crystal & space group & case & lab value & method & result \\
\hline
trigonal C3 Hf1 Ta1 W1 & P-3m1 & 15 GPa & - & PBEsol & calculated energy band gap 0.00 eV \\
S2 Sn1 & - & freestanding sheet & - & PBE & EA 5.29 eV \\
tetragonal Cl1 O1 Pr1 & P4/nmm & (001) biaxial strain, ε = -1.5% & unstrained Cl1 O1 Pr1 (P4/nmm): volume 18.63 Å³/atom (diffraction) & SevenNet-0 (machine-learned potential) & volume 19.2 Å³ per atom \\
trigonal Al1 Ge1 H1 Sr1 & P3m1 & - & - & r2SCAN & average electron effective mass 0.34 m₀ \\